Computed values

GFN1-xTB (tight binding) predicts that CV2 (Pbcn) has a cell volume per atom of 11.1 Å3/atom. In the lab, it shows a volume of 10.99 Å³/atom (diffraction).